[DFT (PBEsol)] Ga2CoMn [I4/mmm]: lattice parameter a = 3.875 Å, c = 6.606 Å
[DFT (r2SCAN)] anatase-type ZrO2 [I4_1/amd], fluorine substitutional on oxygen (F_O), 12.5% F: lattice parameter a = 4.088 Å, c = 10.52 Å, average distance from the dopant site to its 3 nearest neighbors = 2.236 Å, relative change in volume per atom = 2.009 %
[DFT (PBEsol)] SnSi4C3Ge2 [P3m1]: lattice parameter a = 3.465 Å, c = 14.72 Å
[DFT (PBEsol)] IrMn2Ge [F-43m]: lattice parameter a = 5.854 Å
[PBE+D3(BJ)] Ga3InSe4 [P2_1/m]: lattice parameter a = 6.648 Å, unit-cell parameter b = 3.828 Å, c = 16.17 Å
[DFT (PBEsol)] AlAu4 [R-3m], germanium substitutional on aluminum (Ge_Al), 1 in 7: lattice parameter a = 2.985 Å, c = 32.68 Å, average distance from the dopant site to its 12 nearest neighbors = 2.841 Å, relative change in volume per atom = 0.424 %
[DFT (PBEsol)] Co2W [Fd-3m]: lattice parameter a = 6.529 Å, density = 14.40 g/cm3, average nearest-neighbour interatomic distance = 2.441 Å, avg. distance from Co to its 6 NNs = 2.309 Å
[DFT (PBEsol)] HfSiO4 [I41/amd]: lattice parameter a = 6.561 Å, c = 5.961 Å, density = 7.003 g/cm3, average nearest-neighbour interatomic distance = 1.710 Å, avg. distance from Hf to its 8 NNs = 2.176 Å [measured: a = 6.57, c = 5.96 Å (hafnon), density = 7 g/cm³ (hafnon, zircon type)]
[DFT (PBEsol)] AlIn4As5 [I-4m2]: lattice parameter a = 4.251 Å, c = 29.96 Å
[DFT (r2SCAN)] Laves phase CsBi2 [Fd-3m], Sb substituting for Bi, 1 in 16: lattice parameter a = 9.738 Å, average distance from the dopant site to its 6 nearest neighbors = 3.423 Å, relative change in volume per atom = -0.619 %
[PBE+D3(BJ)] Ga4Se3S [P3m1], Zn substituting for Ga (site 1 of 4), 1 in 16: lattice parameter a = 3.755 Å, c = 15.59 Å, average distance from the dopant site to its 4 nearest neighbors = 2.431 Å, relative change in volume per atom = -1.190 %
[DFT (PBE)] VTl2CS [P-6m2], lead substitutional on thallium (Pb_Tl), 12.5% Pb: lattice parameter a = 3.519 Å, c = 9.604 Å, average distance from the dopant site to its 4 nearest neighbors = 2.753 Å, relative change in volume per atom = 0.684 %
[rev-vdW-DF2] NbCrS2Se2 [P2/m]: lattice parameter a = 5.791 Å, unit-cell parameter b = 3.399 Å, c = 5.958 Å, density = 5.198 g/cm3, average nearest-neighbour interatomic distance = 2.430 Å, lattice parameter β (conventional cell) = 91.04 °
[DFT (PBEsol)] kesterite-type SnNiCu2Se4: lattice parameter a = 5.541 Å, c = 11.19 Å [measured: a = 5.665, c = 11.34 Å (powder X-ray diffraction)]
[DFT (PBEsol)] WTiTe3S, 2D slab: lattice parameter a = 3.412 Å, unit-cell parameter b = 6.101 Å, average nearest-neighbour interatomic distance = 2.546 Å, thickness between the outermost atoms = 3.799 Å, avg. distance from W to its 6 NNs = 2.669 Å, avg. distance from Ti to its 6 NNs = 2.657 Å
[DFT-LDA] alpha-AlLiO2: lattice parameter a = 2.779 Å, c = 13.97 Å [measured: a = 2.799, c = 14.18 Å (α)]